Simulation summary

According to Boltzmann equation in r²SCAN+rVV10, CaZnSnP2 in P63mc (temperature: 300) has a mean lattice thermal conductivity at 300 K by the Boltzmann equation in r2SCAN of 6.24 W/(m K), a lattice thermal conductivity in r2SCAN with dispersion forces at 300 K in the worst direction of 3.73 W/(m K), a ratio of the lattice thermal conductivity in r2SCAN with dispersion forces at 300 K in the best direction to that in the worst of 2, a mean width of the phonons, as a share of their frequency, in r2SCAN with dispersion forces at 300 K of 1.5 % and a share of the lattice thermal conductivity that is tunnelling between modes at 300 K by the Boltzmann equation in r2SCAN of 1.27 %.

According to Boltzmann equation in r²SCAN+rVV10, Zr2Ni2InBi in I-42d (temperature: 300) has a mean lattice thermal conductivity at 300 K by the Boltzmann equation in r2SCAN of 10.47 W/(m K), a lattice thermal conductivity in its worst direction at 300 K by the Boltzmann equation in r2SCAN of 9.02 W/(m K), a ratio of the best direction's lattice thermal conductivity to the worst's at 300 K by the Boltzmann equation in r2SCAN of 1.24, a mean width of the phonons, as a share of their frequency, at 300 K by the Boltzmann equation in r2SCAN of 0.60 % and a share of the lattice thermal conductivity that is tunnelling between modes at 300 K by the Boltzmann equation in r2SCAN of 2.00 %.

According to Boltzmann equation in r²SCAN, hexagonal CdSe (temperature: 300) has a mean lattice thermal conductivity at 300 K by the Boltzmann equation in r2SCAN of 6.72 W/(m K), a lattice thermal conductivity in its worst direction at 300 K by the Boltzmann equation in r2SCAN of 6.43 W/(m K), a ratio of the best direction's lattice thermal conductivity to the worst's at 300 K by the Boltzmann equation in r2SCAN of 1.13, a mean width of the phonons, as a share of their frequency, in r2SCAN at 300 K of 2.9 % and a share of the lattice thermal conductivity that is tunnelling between modes at 300 K by the Boltzmann equation in r2SCAN of 0.92 %. Experimentally, CdSe (P63mc) has a thermal conductivity of 0.063 W/(cm K), or 6.3 W/(m K) (300 K).

At the Boltzmann equation in r²SCAN level, alpha-GaN (temperature: 300, grain: 20) shows a mean lattice thermal conductivity at 300 K by the Boltzmann equation in r2SCAN of 230.62 W/(m K), a lattice thermal conductivity in its worst direction at 300 K by the Boltzmann equation in r2SCAN of 229.76 W/(m K), a ratio of the best direction's lattice thermal conductivity to the worst's at 300 K by the Boltzmann equation in r2SCAN of 1.01, a mean width of the phonons, as a share of their frequency, at 300 K by the Boltzmann equation in r2SCAN of 0.17 %, a share of the lattice thermal conductivity that is tunnelling between modes at 300 K by the Boltzmann equation in r2SCAN of 0.02 % and a mean lattice thermal conductivity in r2SCAN at 300 K in grains of 20 nm of 21.1 W/(m K). As measured, it has a thermal conductivity of 230 W/(m K) (295 K).

According to Boltzmann equation in r²SCAN+rVV10, BeAlAsSe in R3m (temperature: 300, grain: 20) has a mean lattice thermal conductivity at 300 K by the Boltzmann equation in r2SCAN of 43.77 W/(m K), a lattice thermal conductivity in its worst direction at 300 K by the Boltzmann equation in r2SCAN of 42.98 W/(m K), a ratio of the best direction's lattice thermal conductivity to the worst's at 300 K by the Boltzmann equation in r2SCAN of 1.05, a mean width of the phonons, as a share of their frequency, at 300 K by the Boltzmann equation in r2SCAN of 0.66 %, a share of the lattice thermal conductivity that is tunnelling between modes at 300 K by the Boltzmann equation in r2SCAN of 0.20 % and a mean lattice thermal conductivity in r2SCAN with dispersion forces at 300 K in grains of 20 nm of 7.61 W/(m K).

According to Boltzmann equation in r²SCAN, AgGa5S8 in P-42m has a mean lattice thermal conductivity at 300 K by the Boltzmann equation in r2SCAN of 3.98 W/(m K), a lattice thermal conductivity in its worst direction at 300 K by the Boltzmann equation in r2SCAN of 1.36 W/(m K), a ratio of the best direction's lattice thermal conductivity to the worst's at 300 K by the Boltzmann equation in r2SCAN of 3.91, a mean width of the phonons, as a share of their frequency, at 300 K by the Boltzmann equation in r2SCAN of 1.74 % and a share of the lattice thermal conductivity that is tunnelling between modes at 300 K by the Boltzmann equation in r2SCAN of 3.87 %.

According to Boltzmann equation in r²SCAN, ZnGa2GeN4 in I-42m (temperature: 300, grain: 2) has a mean lattice thermal conductivity at 300 K by the Boltzmann equation in r2SCAN of 88.66 W/(m K), a lattice thermal conductivity in its worst direction at 300 K by the Boltzmann equation in r2SCAN of 87.01 W/(m K), a ratio of the best direction's lattice thermal conductivity to the worst's at 300 K by the Boltzmann equation in r2SCAN of 1.06, a mean width of the phonons, as a share of their frequency, at 300 K by the Boltzmann equation in r2SCAN of 0.39 %, a share of the lattice thermal conductivity that is tunnelling between modes at 300 K by the Boltzmann equation in r2SCAN of 0.20 % and a mean lattice thermal conductivity in grains of 2 nm at 300 K by the Boltzmann equation in r2SCAN of 2.33 W/(m K).

At the Boltzmann equation in r²SCAN level, LaLu(BO3)2 in P-1 (temperature: 300) shows a mean lattice thermal conductivity at 300 K by the Boltzmann equation in r2SCAN of 1.07 W/(m K), a lattice thermal conductivity in its worst direction at 300 K by the Boltzmann equation in r2SCAN of 0.85 W/(m K), a ratio of the best direction's lattice thermal conductivity to the worst's at 300 K by the Boltzmann equation in r2SCAN of 1.44, a mean width of the phonons, as a share of their frequency, in r2SCAN at 300 K of 6.8 % and a share of the lattice thermal conductivity that is tunnelling between modes at 300 K by the Boltzmann equation in r2SCAN of 54.96 %.

At the Boltzmann equation in r²SCAN level, AgGaTe2 in I-42d (temperature: 300) shows a mean lattice thermal conductivity at 300 K by the Boltzmann equation in r2SCAN of 1.72 W/(m K), a lattice thermal conductivity in its worst direction at 300 K by the Boltzmann equation in r2SCAN of 1.72 W/(m K), a ratio of the best direction's lattice thermal conductivity to the worst's at 300 K by the Boltzmann equation in r2SCAN of 1.00, a mean width of the phonons, as a share of their frequency, at 300 K by the Boltzmann equation in r2SCAN of 3.11 % and a share of the lattice thermal conductivity that is tunnelling between modes at 300 K by the Boltzmann equation in r2SCAN of 4.96 %. In the lab, AgGaTe2 (I-42d) shows a thermal conductivity of 1 W/(m K) (chalcopyrite, 300 K).

According to Boltzmann equation in r²SCAN, Cu2HfSe3 in C2/m (temperature: 300) has a mean lattice thermal conductivity at 300 K by the Boltzmann equation in r2SCAN of 1.34 W/(m K), a lattice thermal conductivity in its worst direction at 300 K by the Boltzmann equation in r2SCAN of 0.81 W/(m K), a ratio of the best direction's lattice thermal conductivity to the worst's at 300 K by the Boltzmann equation in r2SCAN of 2.14, a mean width of the phonons, as a share of their frequency, at 300 K by the Boltzmann equation in r2SCAN of 5.54 % and a share of the lattice thermal conductivity that is tunnelling between modes at 300 K by the Boltzmann equation in r2SCAN of 11.11 %.

According to Boltzmann equation in r²SCAN, BeGaBO4 in R3 (temperature: 300) has a mean lattice thermal conductivity at 300 K by the Boltzmann equation in r2SCAN of 21.98 W/(m K), a lattice thermal conductivity in its worst direction at 300 K by the Boltzmann equation in r2SCAN of 18.61 W/(m K), a ratio of the best direction's lattice thermal conductivity to the worst's at 300 K by the Boltzmann equation in r2SCAN of 1.54, a mean width of the phonons, as a share of their frequency, at 300 K by the Boltzmann equation in r2SCAN of 0.58 % and a share of the lattice thermal conductivity that is tunnelling between modes at 300 K by the Boltzmann equation in r2SCAN of 1.80 %.

According to Boltzmann equation in r²SCAN+rVV10, Ag3TaTe4 in P-43m (temperature: 300) has a mean lattice thermal conductivity at 300 K by the Boltzmann equation in r2SCAN of 2.22 W/(m K), a lattice thermal conductivity in its worst direction at 300 K by the Boltzmann equation in r2SCAN of 2.22 W/(m K), a ratio of the best direction's lattice thermal conductivity to the worst's at 300 K by the Boltzmann equation in r2SCAN of 1.00, a mean width of the phonons, as a share of their frequency, at 300 K by the Boltzmann equation in r2SCAN of 2.16 % and a share of the lattice thermal conductivity that is tunnelling between modes at 300 K by the Boltzmann equation in r2SCAN of 2.32 %.

According to Boltzmann equation in r²SCAN+rVV10, Sr2Dy2CuAuTe3Se3 in P21/m (temperature: 300) has a mean lattice thermal conductivity at 300 K by the Boltzmann equation in r2SCAN of 0.59 W/(m K), a lattice thermal conductivity in its worst direction at 300 K by the Boltzmann equation in r2SCAN of 0.39 W/(m K), a ratio of the best direction's lattice thermal conductivity to the worst's at 300 K by the Boltzmann equation in r2SCAN of 2.18, a mean width of the phonons, as a share of their frequency, in r2SCAN with dispersion forces at 300 K of 6.3 % and a share of the lattice thermal conductivity that is tunnelling between modes in r2SCAN with dispersion forces at 300 K of 34 %.

At the Boltzmann equation in r²SCAN+rVV10 level, WSeS in P-3m1 (temperature: 300) shows a mean lattice thermal conductivity at 300 K by the Boltzmann equation in r2SCAN of 72.15 W/(m K), a lattice thermal conductivity in its worst direction at 300 K by the Boltzmann equation in r2SCAN of 1.09 W/(m K), a ratio of the lattice thermal conductivity in r2SCAN with dispersion forces at 300 K in the best direction to that in the worst of 98.7, a mean width of the phonons, as a share of their frequency, in r2SCAN with dispersion forces at 300 K of 0.2 % and a share of the lattice thermal conductivity that is tunnelling between modes at 300 K by the Boltzmann equation in r2SCAN of 0.00 %.

According to Boltzmann equation in r²SCAN, BiScTeO6 in P212121 (temperature: 300) has a mean lattice thermal conductivity at 300 K by the Boltzmann equation in r2SCAN of 2.45 W/(m K), a lattice thermal conductivity in its worst direction at 300 K by the Boltzmann equation in r2SCAN of 2.29 W/(m K), a ratio of the best direction's lattice thermal conductivity to the worst's at 300 K by the Boltzmann equation in r2SCAN of 1.19, a mean width of the phonons, as a share of their frequency, at 300 K by the Boltzmann equation in r2SCAN of 1.98 % and a share of the lattice thermal conductivity that is tunnelling between modes at 300 K by the Boltzmann equation in r2SCAN of 18.18 %.

At the Boltzmann equation in r²SCAN level, CuAuSiTe3 in P21 (temperature: 300) shows a mean lattice thermal conductivity at 300 K by the Boltzmann equation in r2SCAN of 0.51 W/(m K), a lattice thermal conductivity in its worst direction at 300 K by the Boltzmann equation in r2SCAN of 0.46 W/(m K), a ratio of the best direction's lattice thermal conductivity to the worst's at 300 K by the Boltzmann equation in r2SCAN of 1.24, a mean width of the phonons, as a share of their frequency, at 300 K by the Boltzmann equation in r2SCAN of 6.20 % and a share of the lattice thermal conductivity that is tunnelling between modes at 300 K by the Boltzmann equation in r2SCAN of 18.45 %.

According to Boltzmann equation in r²SCAN, RbGaP2 in P21 (temperature: 300) has a mean lattice thermal conductivity at 300 K by the Boltzmann equation in r2SCAN of 2.20 W/(m K), a lattice thermal conductivity in its worst direction at 300 K by the Boltzmann equation in r2SCAN of 1.22 W/(m K), a ratio of the best direction's lattice thermal conductivity to the worst's at 300 K by the Boltzmann equation in r2SCAN of 2.21, a mean width of the phonons, as a share of their frequency, at 300 K by the Boltzmann equation in r2SCAN of 1.31 % and a share of the lattice thermal conductivity that is tunnelling between modes at 300 K by the Boltzmann equation in r2SCAN of 2.29 %.

At the Boltzmann equation in r²SCAN level, CsSn3As3 in Pnma (temperature: 300) shows a mean lattice thermal conductivity at 300 K by the Boltzmann equation in r2SCAN of 1.37 W/(m K), a lattice thermal conductivity in its worst direction at 300 K by the Boltzmann equation in r2SCAN of 0.24 W/(m K), a ratio of the best direction's lattice thermal conductivity to the worst's at 300 K by the Boltzmann equation in r2SCAN of 13.30, a mean width of the phonons, as a share of their frequency, at 300 K by the Boltzmann equation in r2SCAN of 1.10 % and a share of the lattice thermal conductivity that is tunnelling between modes at 300 K by the Boltzmann equation in r2SCAN of 4.84 %.

According to Boltzmann equation in r²SCAN+rVV10, Bi4CuRh4SnIr3Te3Se8 in R3 (temperature: 300) has a mean lattice thermal conductivity at 300 K by the Boltzmann equation in r2SCAN of 2.43 W/(m K), a lattice thermal conductivity in its worst direction at 300 K by the Boltzmann equation in r2SCAN of 2.24 W/(m K), a ratio of the best direction's lattice thermal conductivity to the worst's at 300 K by the Boltzmann equation in r2SCAN of 1.26, a mean width of the phonons, as a share of their frequency, at 300 K by the Boltzmann equation in r2SCAN of 1.65 % and a share of the lattice thermal conductivity that is tunnelling between modes at 300 K by the Boltzmann equation in r2SCAN of 7.90 %.

According to Boltzmann equation in r²SCAN, ZnAl2SiAs4 in I-42m (temperature: 300, grain: 20) has a mean lattice thermal conductivity at 300 K by the Boltzmann equation in r2SCAN of 30.66 W/(m K), a lattice thermal conductivity in its worst direction at 300 K by the Boltzmann equation in r2SCAN of 30.63 W/(m K), a ratio of the best direction's lattice thermal conductivity to the worst's at 300 K by the Boltzmann equation in r2SCAN of 1.00, a mean width of the phonons, as a share of their frequency, at 300 K by the Boltzmann equation in r2SCAN of 0.41 %, a share of the lattice thermal conductivity that is tunnelling between modes at 300 K by the Boltzmann equation in r2SCAN of 0.31 % and a mean lattice thermal conductivity in r2SCAN at 300 K in grains of 20 nm of 4.1 W/(m K).

According to Boltzmann equation in r²SCAN, VS in Pmmn (temperature: 300, grain: 20) (remark: without scattering by spins) has a mean lattice thermal conductivity at 300 K by the Boltzmann equation in r2SCAN of 19.51 W/(m K), a lattice thermal conductivity in its worst direction at 300 K by the Boltzmann equation in r2SCAN of 16.39 W/(m K), a ratio of the best direction's lattice thermal conductivity to the worst's at 300 K by the Boltzmann equation in r2SCAN of 1.45 and a mean lattice thermal conductivity in r2SCAN at 300 K in grains of 20 nm of 7.7 W/(m K).

At the Boltzmann equation in r²SCAN+rVV10 level, Sb2Se2S in Pnma (temperature: 300) shows a mean lattice thermal conductivity at 300 K by the Boltzmann equation in r2SCAN of 1.15 W/(m K), a mean width of the phonons, as a share of their frequency, at 300 K by the Boltzmann equation in r2SCAN of 5.22 % and a share of the lattice thermal conductivity that is tunnelling between modes at 300 K by the Boltzmann equation in r2SCAN of 19.78 %.

According to Boltzmann equation in r²SCAN, Al4B6O15 in R3 (temperature: 300) has a mean lattice thermal conductivity at 300 K by the Boltzmann equation in r2SCAN of 14.95 W/(m K), a lattice thermal conductivity in its worst direction at 300 K by the Boltzmann equation in r2SCAN of 10.85 W/(m K), a ratio of the best direction's lattice thermal conductivity to the worst's at 300 K by the Boltzmann equation in r2SCAN of 2.13, a mean width of the phonons, as a share of their frequency, at 300 K by the Boltzmann equation in r2SCAN of 0.80 % and a share of the lattice thermal conductivity that is tunnelling between modes at 300 K by the Boltzmann equation in r2SCAN of 2.94 %.

According to Boltzmann equation in r²SCAN, K2Ba3Ta2W2O15 in P-3m1 (temperature: 300) has a mean lattice thermal conductivity at 300 K by the Boltzmann equation in r2SCAN of 3.06 W/(m K), a lattice thermal conductivity in r2SCAN at 300 K in the worst direction of 2.18 W/(m K), a ratio of the lattice thermal conductivity in r2SCAN at 300 K in the best direction to that in the worst of 1.6, a mean width of the phonons, as a share of their frequency, in r2SCAN at 300 K of 2.0 % and a share of the lattice thermal conductivity that is tunnelling between modes at 300 K by the Boltzmann equation in r2SCAN of 17.10 %.

According to Boltzmann equation in r²SCAN, CdV2O6 in C2/m (temperature: 300) has a mean lattice thermal conductivity at 300 K by the Boltzmann equation in r2SCAN of 3.74 W/(m K), a lattice thermal conductivity in its worst direction at 300 K by the Boltzmann equation in r2SCAN of 1.83 W/(m K), a ratio of the best direction's lattice thermal conductivity to the worst's at 300 K by the Boltzmann equation in r2SCAN of 3.39, a mean width of the phonons, as a share of their frequency, at 300 K by the Boltzmann equation in r2SCAN of 3.49 % and a share of the lattice thermal conductivity that is tunnelling between modes at 300 K by the Boltzmann equation in r2SCAN of 10.11 %.

According to Boltzmann equation in r²SCAN, Pt4AsS7 in P2/m (temperature: 300) has a mean lattice thermal conductivity at 300 K by the Boltzmann equation in r2SCAN of 39.12 W/(m K), a lattice thermal conductivity in r2SCAN at 300 K in the worst direction of 4.49 W/(m K), a ratio of the lattice thermal conductivity in r2SCAN at 300 K in the best direction to that in the worst of 17.4, a mean width of the phonons, as a share of their frequency, in r2SCAN at 300 K of 0.3 % and a share of the lattice thermal conductivity that is tunnelling between modes at 300 K by the Boltzmann equation in r2SCAN of 0.33 %.

At the Boltzmann equation in r²SCAN level, CuHgZnGaTe4 in I-4 (temperature: 300) shows a mean lattice thermal conductivity at 300 K by the Boltzmann equation in r2SCAN of 2.72 W/(m K), a lattice thermal conductivity in its worst direction at 300 K by the Boltzmann equation in r2SCAN of 2.35 W/(m K), a ratio of the best direction's lattice thermal conductivity to the worst's at 300 K by the Boltzmann equation in r2SCAN of 1.23, a mean width of the phonons, as a share of their frequency, at 300 K by the Boltzmann equation in r2SCAN of 1.84 % and a share of the lattice thermal conductivity that is tunnelling between modes at 300 K by the Boltzmann equation in r2SCAN of 2.86 %.

At the Boltzmann equation in r²SCAN level, ZnSiS3 in P42/mnm (temperature: 300) shows a mean lattice thermal conductivity at 300 K by the Boltzmann equation in r2SCAN of 7.10 W/(m K), a lattice thermal conductivity in r2SCAN at 300 K in the worst direction of 6.90 W/(m K), a ratio of the best direction's lattice thermal conductivity to the worst's at 300 K by the Boltzmann equation in r2SCAN of 1.10, a mean width of the phonons, as a share of their frequency, at 300 K by the Boltzmann equation in r2SCAN of 1.18 % and a share of the lattice thermal conductivity that is tunnelling between modes at 300 K by the Boltzmann equation in r2SCAN of 1.61 %.

According to Boltzmann equation in r²SCAN+rVV10, ordered W0.5Mo0.5SeS in Pm (temperature: 300) has a mean lattice thermal conductivity at 300 K by the Boltzmann equation in r2SCAN of 41.21 W/(m K), a lattice thermal conductivity in r2SCAN with dispersion forces at 300 K in the worst direction of 2.97 W/(m K), a ratio of the best direction's lattice thermal conductivity to the worst's at 300 K by the Boltzmann equation in r2SCAN of 23.26, a mean width of the phonons, as a share of their frequency, in r2SCAN with dispersion forces at 300 K of 0.2 % and a share of the lattice thermal conductivity that is tunnelling between modes at 300 K by the Boltzmann equation in r2SCAN of 0.00 %.

According to Boltzmann equation in r²SCAN, rutile GeO2 in P42/mnm (temperature: 300, grain: 20) has a mean lattice thermal conductivity at 300 K by the Boltzmann equation in r2SCAN of 46.75 W/(m K), a lattice thermal conductivity in its worst direction at 300 K by the Boltzmann equation in r2SCAN of 39.02 W/(m K), a ratio of the best direction's lattice thermal conductivity to the worst's at 300 K by the Boltzmann equation in r2SCAN of 1.59, a mean width of the phonons, as a share of their frequency, at 300 K by the Boltzmann equation in r2SCAN of 0.86 %, a share of the lattice thermal conductivity that is tunnelling between modes at 300 K by the Boltzmann equation in r2SCAN of 0.57 % and a mean lattice thermal conductivity in r2SCAN at 300 K in grains of 20 nm of 14.4 W/(m K). In the lab, GeO2 (P42/mnm) shows a thermal conductivity of 52.9 W/(m K) (film, 1100 nm, along c, 300 K, time-domain thermoreflectance).

At the Boltzmann equation in r²SCAN level, K4ZnGa12Sb4P6 in I-43m (temperature: 300) shows a mean lattice thermal conductivity at 300 K by the Boltzmann equation in r2SCAN of 1.90 W/(m K), a lattice thermal conductivity in its worst direction at 300 K by the Boltzmann equation in r2SCAN of 1.90 W/(m K), a ratio of the best direction's lattice thermal conductivity to the worst's at 300 K by the Boltzmann equation in r2SCAN of 1.00, a mean width of the phonons, as a share of their frequency, at 300 K by the Boltzmann equation in r2SCAN of 2.10 % and a share of the lattice thermal conductivity that is tunnelling between modes at 300 K by the Boltzmann equation in r2SCAN of 12.18 %.

At the Boltzmann equation in r²SCAN level, RbGaSi7Te12 in P1 (temperature: 300) shows a mean lattice thermal conductivity at 300 K by the Boltzmann equation in r2SCAN of 0.24 W/(m K), a lattice thermal conductivity in its worst direction at 300 K by the Boltzmann equation in r2SCAN of 0.21 W/(m K), a ratio of the best direction's lattice thermal conductivity to the worst's at 300 K by the Boltzmann equation in r2SCAN of 1.30, a mean width of the phonons, as a share of their frequency, at 300 K by the Boltzmann equation in r2SCAN of 3.93 % and a share of the lattice thermal conductivity that is tunnelling between modes at 300 K by the Boltzmann equation in r2SCAN of 33.55 %.